DFT results

At the r²SCAN+D4 level, Bi on the Po site (Bi(Po)) in Cs2PoCl2Br4 (space group I4/mmm, tetragonal) (1 of 4 replaced) shows a computed largest energy gap near the Fermi level of 2.390 eV and a computed energy gap between occupied and unoccupied states of 0.198 eV.

According to LDA, CsNO2 (cesium nitrite) (space group P3121, trigonal) has a computed largest energy gap near the Fermi level of 2.274 eV and a computed energy gap between occupied and unoccupied states of 2.274 eV.

According to r²SCAN, BaLa2FeS5 (space group I4/mcm, tetragonal) has a computed largest energy gap near the Fermi level of 0.275 eV and a computed energy gap between occupied and unoccupied states of 0.077 eV.

According to HSE06, Se on the O site (Se(O)) (next to 1 W) in wolframite-type magnesium tungstate (1 of 16 replaced) has a computed largest energy gap near the Fermi level of 2.962 eV and a computed energy gap between occupied and unoccupied states of 2.962 eV. In experiments on undoped MgWO4 (wolframite, P2/c), the band gap is 4.06 eV (direct, optical absorption).

According to HSE06, ZnCN2 (zinc cyanamide) (space group R-3m, rhombohedral) has a computed largest energy gap near the Fermi level of 3.408 eV and a computed energy gap between occupied and unoccupied states of 3.408 eV. As measured, ZnCN2 (I-42d) has a band gap of 4.32 eV (indirect gap).

According to HSE06, Cs substituting for Ba (12-fold site) in Ba3SrTa2O9 (space group P-3m1) (16.7% Cs) (remark: doubtful: the k-mesh, or the interpolation on it, may be too coarse) has a computed largest energy gap near the Fermi level of 4.184 eV and a computed energy gap between occupied and unoccupied states of 0.110 eV.

At the WC level, a neutral Y vacancy in RbLi2YCl6 (space group R-3) (40-atom cell) shows a computed largest energy gap near the Fermi level of 4.486 eV and a computed energy gap between occupied and unoccupied states of 0.163 eV.

According to TPSS, LaSc3O6 (space group R3, rhombohedral) has a computed largest energy gap near the Fermi level of 4.473 eV and a computed energy gap between occupied and unoccupied states of 4.473 eV.